rock-salt CdS in Fm-3m, at 3 GPa by PET-MAD-S 1.6 (machine-learned potential) → volume 19.5 Å³ per atom [experiment: CdS (F-43m) at ambient pressure: volume 24.81 Å³/atom (diffraction)]
Ni3Ga in Pm-3m by PBE → density of states within about 0.2 eV of the Fermi level 0.872 states/eV per atom, mean Fermi velocity 2.437 10⁵ m/s, spin polarisation near the Fermi level -44.59 %, largest spin moment on one atom 0.285 μB
monoclinic Sn$_{2}$STe in Pm, biaxially strained by +1.5% in the (010) plane by PBEsol → longest distance from S to its first shell of neighbours 2.720 Å, strain normal to the (010) plane -0.949 %
trigonal Ga$_{3}$AlP$_{2}$As$_{2}$ in P3m1 by optB88-vdW → calculated band gap 0.84 eV
Ga2SeS in P-6m2 by LDA → mean electron mass 0.14 electron masses
tetragonal RuPdSi$_{4}$ in P4/mmm by PBE → density of states within about 0.2 eV of the Fermi level 0.363 states/eV per atom
tetragonal Al$_{5}$P$_{4}$As in I-4, [001] axis strained uniaxially by -1.2% by HSE06@PBE → calculated band gap 2.15 eV
monoclinic CaMgH$_{4}$ in P2$_{1}$/m, biaxially strained by -1.5% in the (010) plane by PBE (remark: without LO-TO splitting) → top optical phonon 1388 cm⁻¹
rock-salt SrO in Fm-3m by SevenNet-l3i5 (machine-learned potential) → energy of formation -2.73 eV per atom [experiment: formation enthalpy -592 kJ/mol (298 K)]
tetragonal RbScFeN$_{2}$ in P-4m2 by MACE-MPA-0 (machine-learned potential) (remark: not the ground state) → bulk modulus 39 GPa
wurtzite BeO in P63mc, +3% uniaxial strain along [11-20] by PBEsol → lattice constant a 2.700 Å, lattice constant c 4.359 Å, density 2.963 g/cm³, mean distance to the nearest neighbour 1.647 Å, shortest distance from O to its first shell of neighbours 1.647 Å, longest distance from O to its first shell of neighbours 1.666 Å [experiment: unstrained BeO (P63mc): density 3 g/cm³ (fiber); unstrained BeO (hP4, P63mc): a = 2.7 Å]
Sr3BAsO3 in P63/mmc by MACE-MPA-0 (machine-learned potential) → shear modulus (Hill average) 39.71 GPa, Young's modulus (Hill average) 97.10 GPa, elastic constant C11 131.1 GPa, elastic constant C12 38.72 GPa, elastic constant C13 24.61 GPa, elastic constant C33 96.21 GPa
B2 iron rhodium, biaxially strained by -3% in the (001) plane by PBEsol → density of states within about 0.2 eV of the Fermi level 1.151 states/eV per atom, mean Fermi velocity 2.907 10⁵ m/s, spin polarisation near the Fermi level -60.23 %, largest spin moment on one atom 3.100 μB, energy relative to the unstrained cell 15.28 meV/atom, mean in-plane stress, positive in tension -4.991 GPa [experiment: unstrained FeRh (CsCl type, Pm-3m): ordered moment 3.3 μB (for Fe, antiferromagnetic phase, neutron diffraction)]
orthorhombic BaSrRu$_{2}$O$_{6}$ in Imm2, biaxially strained by +2.4% in the (001) plane by PBE → longest distance from Ru to its first shell of neighbours 2.066 Å, strain normal to the (001) plane -1.935 %
ferrous iodide (FeI$_{2}$), two-dimensional (2D) nanosheet by PBEsol → density of states within about 0.2 eV of the Fermi level 1.011 states/eV per atom, spin polarisation near the Fermi level -98.13 %, largest spin moment on one atom 3.278 μB
tetragonal scandium tantalate (ScTaO$_{4}$) in I-4m2 by LDA → hole mass (harmonic mean over directions) 1.868 m_e
orthorhombic GaInP$_{2}$ in Ima2 by PBEsol → volume 22.7 Å³ per atom
tetragonal Li$_{2}$PdH$_{4}$ in I4/mmm, biaxially strained by -1.5% in the (001) plane by PBE → lattice constant a 4.767 Å, lattice constant c 5.677 Å, density 3.200 g/cm³, mean distance to the nearest neighbour 1.804 Å, shortest distance from Pd to its first shell of neighbours 1.644 Å, longest distance from Pd to its first shell of neighbours 1.644 Å
monoclinic GdGa$_{3}$O$_{6}$ in Cm by MACE-MPA-0+D3(BJ) (machine-learned potential) → lowest optical phonon at the zone centre (negative if imaginary) 52.32 cm⁻¹
W$_{4}$Se$_{7}$S, two-dimensional (2D) nanosheet by PBEsol → mean distance to the nearest neighbour 2.481 Å, height between the outermost atoms 3.393 Å, lattice constant a 6.511 Å, mean distance from the W site to its 6 nearest neighbours 2.509 Å
HfTiGe2 in P21/m, on the lattice of HfTiSi2 by PBEsol → mean distance to the nearest neighbour 2.546 Å, mean distance from the Ge site to its 9 nearest neighbours 2.639 Å
trigonal SnZrNb$_{2}$S$_{8}$ in P3m1 by r2SCAN+D3(BJ)-ATM → calculated band gap 0.00 eV
orthorhombic PdB in Pnma, cell parameters taken from CoB by PBEsol → mean distance to the nearest neighbour 1.914 Å, mean distance from the Pd site to its 7 nearest neighbours 2.098 Å
NaCl-type thulium nitride by LDA → net moment 0.99 μB per atom